Calculated properties

- Ba3V4O13 (C2/c, monoclinic): r²SCAN+U atomic volume 16.9 Å3/atom; vs measured: volume 16.68 Å³/atom (diffraction)
- Ag2HgSnSe2S2 (Pc, monoclinic): r²SCAN+rVV10 atomic volume 25.9 Å3/atom
- YPt5Al2 (I4/mmm, tetragonal): DFT (r2SCAN) atomic volume 15.8 Å3/atom
- Sr3Pd4As4 (Pmmm, orthorhombic): DFT (r2SCAN) atomic volume 21.7 Å3/atom
- thorium(IV) nitride (Th3N4) (R-3m, rhombohedral): DFT (r2SCAN) atomic volume 17.0 Å3/atom; vs measured: volume 16.96 Å³/atom (diffraction)
- Li2NiP2O7 (P21, monoclinic): r²SCAN+U atomic volume 11.2 Å3/atom
- MnCo5Ga2 (I4/mmm): DFT (r2SCAN) atomic volume 11.6 Å3/atom
- Hg2Cd2ZnSe5 (C2, monoclinic): r²SCAN+rVV10 atomic volume 27.3 Å3/atom
- CsCl-type CaPd (Pm-3m, cubic): DFT (r2SCAN) atomic volume 21.5 Å3/atom
- CaTi3Bi4 (Fmmm, orthorhombic): DFT (r2SCAN) atomic volume 24.4 Å3/atom
- monoclinic barium bismuthate (C2/m, monoclinic): DFT (r2SCAN) atomic volume 16.6 Å3/atom; vs measured: volume 16.35 Å³/atom (diffraction)
- TaGa3 (I4/mmm, tetragonal): DFT (r2SCAN) atomic volume 15.6 Å3/atom; vs measured: volume 16.05 Å³/atom (diffraction)
- MgCd2Te3 (Cc, monoclinic): r²SCAN+rVV10 atomic volume 34.2 Å3/atom
- antiperovskite Eu3PbO: DFT (r2SCAN) atomic volume 25.5 Å3/atom
- RaPd2P4 (I4/mmm): DFT (r2SCAN) atomic volume 20.4 Å3/atom
- Sr3Al2O6 (R-3): DFT (r2SCAN) atomic volume 15.4 Å3/atom